Computed values

* CsI in Fm-3m: r²SCAN+rVV10 V/N 56.5 Å³ per atom [expt.: CsI (Pm-3m): volume = 47.62 Å³/atom (diffraction)]
* monoclinic TaV2C in Cm, no. 8: r²SCAN V/N 12.8 Å³ per atom
* cubic V6AlSn in Pm-3, no. 200: r²SCAN V/N 15.1 Å³ per atom
* trigonal Nb3SeI3Br4 in P3m1, no. 156: rev-vdW-DF2 V/N 28.1 Å³ per atom
* orthorhombic Y2SnSe in Cmcm, no. 63: r²SCAN V/N 25.9 Å³ per atom
* orthorhombic CoZr2O5 in Cmcm, no. 63: r²SCAN+U V/N 13.6 Å³ per atom
* tetragonal BaAg2GeS4 in I-42m, no. 121: r²SCAN V/N 23.7 Å³ per atom [expt.: volume = 23.36 Å³/atom (diffraction)]
* Hg7In32IrSe24 in P1: r²SCAN+rVV10 V/N 28.3 Å³ per atom
* tetragonal ZrCd8Zn7Si16P32 in I-4, no. 82: r²SCAN V/N 20.3 Å³ per atom
* orthorhombic Y4MgO6 in Cmcm, no. 63: r²SCAN V/N 13.5 Å³ per atom
* orthorhombic Cu2ZnSiTe2S2 in Fmm2, no. 42: r²SCAN V/N 22.0 Å³ per atom
* cubic Ga4Bi3As in P-43m, no. 215: r²SCAN+rVV10 V/N 29.1 Å³ per atom
* orthorhombic Li2Ba4Cd3As6 in Cmcm, no. 63: r²SCAN V/N 27.1 Å³ per atom
* orthorhombic La7Pb3O2 in Cmmm, no. 65: r²SCAN V/N 27.4 Å³ per atom
* rocksalt NaCl in Fm-3m, no. 225: r²SCAN+rVV10 V/N 21.6 Å³ per atom [expt.: volume = 22.42 Å³/atom (295 K, diffraction)]
* cubic LiCo2Ge in Fm-3m, no. 225: r²SCAN V/N 10.8 Å³ per atom [expt.: volume = 11.41 Å³/atom (diffraction)]
* tetragonal BaPd2As2 in I4/mmm, no. 139: r²SCAN V/N 21.2 Å³ per atom
* rhombohedral CdAl4Sb4S in R3m, no. 160: r²SCAN+rVV10 V/N 28.4 Å³ per atom
* orthorhombic Ti3SiO in Cmcm, no. 63: r²SCAN+rVV10 V/N 12.9 Å³ per atom
* Rb16Hg7TiF32 in P4/mmm: r²SCAN0 V/N 21.0 Å³ per atom
* tetragonal Fe2GeSi in P4/mmm, no. 123: r²SCAN V/N 10.9 Å³ per atom
* ScRuAl in I4mm: r²SCAN V/N 16.4 Å³ per atom
* rhombohedral GdBiSe3 in R3m, no. 160: r²SCAN+rVV10 V/N 29.0 Å³ per atom
* tetragonal CaTa2Ir2 in I4/mmm, no. 139: r²SCAN V/N 20.5 Å³ per atom
* triclinic Hf15SiO32 in P1, no. 1: r²SCAN V/N 11.4 Å³ per atom
* V3MoO6 in R32: r²SCAN V/N 10.2 Å³ per atom
* orthorhombic FeCo2Sn3 in Cmmm, no. 65: r²SCAN V/N 17.5 Å³ per atom
* orthorhombic Mn5Al in Cmmm, no. 65: r²SCAN V/N 13.8 Å³ per atom
* tetragonal YCu4Si3 in P4/mmm, no. 123: r²SCAN V/N 14.9 Å³ per atom
* orthorhombic La3Ni3Zn in Cmcm, no. 63: r²SCAN+rVV10 V/N 20.7 Å³ per atom
* GeS2 in I-42d: HSE V/N 24.7 Å³ per atom [expt.: volume = 22.88 Å³/atom (diffraction)]
* rhombohedral Mg4TeSe2S in R3m, no. 160: vdW-DF3-opt2 V/N 21.1 Å³ per atom